* monoclinic Lu2Se3 (space group P21/m): PBEsol (remark: without LO-TO splitting) highest optical phonon frequency at Γ 220 cm^-1
* tetragonal Y2AsO2 (space group I4/mmm): PBEsol (remark: without LO-TO splitting) highest optical phonon frequency at Γ 567 cm^-1
* trigonal RbNaCdF6 (space group P312): LDA (remark: doubtful: it relaxed to a cell whose proportions differ from the given one's by over 8%) density of states within about 0.2 eV of the Fermi energy 1.186 states/eV per atom, Hill shear modulus 6.31 GPa, Hill-averaged Young's modulus 17.67 GPa, c11 42.84 GPa, c12 36.63 GPa, c13 26.15 GPa
* Ag2InAlSeS3 (space group P1): PET-OMat-S (machine-learned potential) (remark: without LO-TO splitting) highest optical phonon frequency at Γ 404 cm^-1
* rhombohedral KCa2InBr6 (space group R3): PBEsol K0 21 GPa
* tetragonal RuIrGe2 (space group P4/mmm), in the unit cell of RuNiGe2: r²SCAN mean nearest-neighbour distance 2.568 Å, mean Ir-site bond distance (CN = 8) 2.586 Å
* monoclinic Mg3SOSe (space group Cc): PBE0 maximum phonon frequency at Γ (simulation cell) 522.9 cm^-1, mixing enthalpy with respect to Cc Mg3S2Se and Cc Mg3O2Se 47.41 meV atom⁻¹
* tetragonal Cu3AsS4 (space group I-42m): PBEsol formation energy per atom -0.25 eV/atom [expt.: Cu3AsS4 (Pmn21): formation enthalpy = -172.2 kJ/mol (powder, 298 K, EMF)]
* rhombohedral Ba2LaRuO6 (space group R-3): MACE-MPA-0 (machine-learned potential) (remark: not the ground state) formation energy per atom -2.52 eV/atom
* Fr2CsI3Cl6 (space group C2/m): PBEsol low-frequency dielectric constant 8.5
* RuIrO4 (space group Cmmm): PBEsol+DMFT calculated Eg 0.00 eV
* orthorhombic SrCaHf2O6 (space group Pmc21): r²SCAN CBM effective mass 0.75 m₀